Computed values

Crystal  Symmetry  Method  Average volume per atom [Å³/atom]  experimental value
NaU3O8  P-62m  r2SCAN+U  14  -
Dy2Re3Si5  P4/mnc  r²SCAN  16  -
Sr5InAl2  I4/mcm  r²SCAN  38  -
C6HCl6N  Pbcm  r2SCAN+rVV10  17  volume 18.48 Å³/atom (293 K, diffraction)
Ni3Cr2Ti(PO4)6  R3  r2SCAN+U  12  -
La12Cu6O25  C2  r²SCAN  13  -
MoGaAl  P-1  r²SCAN  15  -
C14H18O12S2Zn  P-1  r2SCAN+rVV10  9  volume 9.61 Å³/atom (295 K, diffraction)